Computed values

Measurements on PbS0.5Se0.5 (alloy, Fm-3m) find a band gap of 0.33 eV (300 K). r2SCAN predicts that Pb2SSe (space group Pmn2_1, orthorhombic) has a calculated smallest direct gap of 0.456 eV.
HSE06@PBE gives the (010) surface of InGa2AlP4 (space group Cm) (5.9 Å film) a calculated smallest direct gap of 1.902 eV.
HSE06@PBE gives the (010) face of NaLiS2 (sodium lithium sulfide) (space group C2/m, monoclinic) (6.9 Å thick) a calculated smallest direct gap of 2.258 eV.
Experiment gives bulk BeO (wurtzite, P63mc) a band gap of 10.6 eV. LDA gives the (10-10) face of wurtzite beryllium monoxide (7.0 Å thick) a calculated smallest direct gap of 6.409 eV.
In the lab, MgGeN2 (Pna21) shows a band gap of 4.28 eV (film, optical transmittance). LDA gives the (100) face of wurtzite-derived magnesium germanium nitride (11.1 Å thick) a calculated smallest direct gap of 1.301 eV.
PBEsol predicts that AgBP2S6 (space group C2, monoclinic) has a calculated smallest direct gap of 0.996 eV.
HSE06@PBE gives the (010) surface of Pb2O3 (space group P21/c) (5.8 Å film) a calculated smallest direct gap of 2.200 eV.
HSE06@PBE gives a 2D slab of tin(II) sulfate (space group Pnma, orthorhombic) (1L) a calculated smallest direct gap of 5.617 eV.
HSE06+D3(BJ) gives the (11-20) face of Al3PAsSb (space group P3m1, trigonal) (4.1 Å thick) a calculated smallest direct gap of 2.647 eV.
HSE06@PBE gives the (110) face of GaAlN2 (gallium aluminum nitride) (space group P4/mmm, tetragonal) (4.1 Å thick) a calculated smallest direct gap of 3.041 eV.
HSE06@PBE predicts that LaYO3 (space group P-3m1) has a calculated smallest direct gap of 5.684 eV.
PBEsol0 predicts that the (010) face of In3Ga3Sb2As4 (space group Cm, monoclinic) (6.4 Å thick) has a calculated smallest direct gap of 1.597 eV.
Experimentally, bulk CuGaSSe (I-42d) has an optical gap of 1.92 eV (absorption). PBEsol gives the (11-20) face of CuGaSSe (space group P3m1, trigonal) (3.9 Å thick) a calculated smallest direct gap of 1.712 eV.
As measured, MgZnO2 (alloy, P63mc) has a band gap of 4.5 eV (film). HSE06@PBE predicts that the (110) face of MgZnO2 (magnesium zinc oxide) (space group P4/mmm, tetragonal) (10.6 Å thick) has a calculated smallest direct gap of 4.298 eV.
In experiments on bulk SnO2 (rutile, P42/mnm), the band gap is 3.7 eV (0 K). PBEsol predicts that the (100) face of tetragonal rutile tin(IV) oxide (7.2 Å thick) has a calculated smallest direct gap of 1.730 eV.
In the lab, bulk SiO2 (P42/mnm) shows an optical gap of 8.75 eV (single crystal, 290 K, optical absorption threshold). PW91 predicts that the (0001) surface of alpha-quartz SiO2 (space group P3121) (9.1 Å film) has a calculated smallest direct gap of 3.703 eV.